Simulation summary

crystal & symmetry & case & theory & remark & result & expt. \\
\hline
B20 NiSi & - & (001)-oriented surface, 6.7 Å film & PW91 & - & work function 4.5 eV & NiSi (Pnma): work function = 4.7 eV \\
SiGe2N4 & Fd-3m & - & WC & doubtful: it includes the strain energy of another functional's geometry & energy of formation -0.4 eV per atom & - \\
WSeTe & P-3m1, no. 164 & atomically thin sheet, 2 layers & HSE06@PBE & - & computed smallest direct gap 2.062 eV & - \\
TiSnSe4 & P-3m1, no. 164 & Zr substituting for Ti, 1 in 4 & optB88-vdW & - & density of states within about 0.4 eV of the Fermi level 0.234 states/eV per atom & - \\
Co4HfZrSi3Ge & Amm2, no. 38 & - & MACE-MPA-0 (machine-learned potential) & - & bulk modulus 181 GPa & - \\
W3GeSi5 & Cm, no. 8 & - & LDA (VWN) & - & computed band gap 0.0 eV & - \\
TaSn2S5Se & - & atomically thin sheet & GGA-PBE & - & density of states within about 0.4 eV of the Fermi level 0.207 states/eV per atom & - \\
Cr2Se3 & R-3, no. 148 & neutral O interstitial, 30-atom cell, Se-rich & DFT-LDA & doubtful: it includes the strain energy of another functional's geometry & defect formation energy -0.9 eV & - \\
Hf2ZrS3Se3 & Cm, no. 8 & atomically thin sheet, 2 layers & vdW-DF-C09 & doubtful & electron affinity 5.2 eV & - \\
beta-GaAlO3 & - & (100)-oriented surface, 6.0 Å film & HSE06@PBE & - & computed band gap 4.8 eV & GaAlO3 (alloy, R-3c): band gap = 6.45 eV (film, XPS energy-loss onset) \\
RbTiPBr2 & P-6m2, no. 187 & - & GGA-PBE & - & density of states within about 0.4 eV of the Fermi level 0.329 states/eV per atom & - \\
ZnCdC2O6 & R-3, no. 148 & neutral C self-interstitial, 40-atom cell & PBE0@PBE & - & computed widest gap near the Fermi level 4.543 eV; computed gap between filled and empty levels 4.543 eV & - \\
MoSeTe & P-3m1, no. 164 & atomically thin sheet, 3 layers & DFT-LDA & - & computed band gap 0.4 eV & - \\
HfSiC2 & R3m, no. 160 & - & PET-OMAD-S (machine-learned potential) & - & volume 13 Å³ per atom & - \\
BaMoO3 & Cmmm & Sc substituting for Mo, under +2% of biaxial strain in the (110) plane (on the ordered crystal's own axes), 25% Sc & GGA-PBEsol & - & density of states within about 0.4 eV of the Fermi level 0.277 states/eV per atom & - \\
TaMoCN & P3m1, no. 156 & neutral Ta vacancy defect, 36-atom cell, from the pure elements & SevenNet-l3i5 (machine-learned potential) & - & defect formation energy 1.6 eV & - \\